Computed values

NaLiTa2O6 (space group R3) by DFT (PBEsol) → volume 11.4 Å³ per atom
samarium sulfide (SmS) (space group Fm-3m, no. 225), -1% uniaxial strain along [110] by DFT (PBEsol) → volume 22.9 Å³ per atom; vs observed: unstrained SmS (Fm-3m): volume = 23.15 Å³/atom (diffraction)
α-LiAlO2 (space group R-3m, no. 166), -2.4% biaxial strain in the (0001) plane by PET-MAD-S 1.6 (machine-learned potential) → volume 7.6 Å³ per atom; vs observed: unstrained LiAlO2 (P41212): volume = 10.43 Å³/atom (345 K, diffraction)
strontium calcium zirconium oxide (SrCaZr2O6) (space group Imm2, no. 44), at 5 GPa by DFT-LDA → volume 12.7 Å³ per atom
Fe3Co4Ni5 (space group P2/m) by DFT (PBEsol) → volume 10.6 Å³ per atom
rocksalt SrO (space group Fm-3m, no. 225) by PBEsol+D3 → volume 16.6 Å³ per atom; vs observed: volume = 17.19 Å³/atom (298 K, diffraction)
yttrium lutetium scandium oxide (Y2LuScO6) (space group R3, no. 146), R3 order with 54% unlike pairs by DFT (PBE) → volume 13.7 Å³ per atom
ScInAl2N4 (space group Pm), +2.4% uniaxial strain along [010] by DFT (PBE) → volume 12.9 Å³ per atom
fluorite CaF2 by PBE+D3(BJ) → volume 13.6 Å³ per atom; vs observed: volume = 13.50 Å³/atom (100 K, diffraction)
Pt2Mo-type VNi2 (space group Immm, no. 71), +4.5% uniaxial strain along [100] by MEAM (force field) → volume 12.4 Å³ per atom; vs observed: unstrained VNi2 (Immm): volume = 11.57 Å³/atom (diffraction)
Sn2GeS3 (space group P-3m1, no. 164) by DFT (PBEsol) → volume 22.0 Å³ per atom
SnHfSiO6 (space group P2, no. 3) by PET-OMAD-S (machine-learned potential) → volume 19.9 Å³ per atom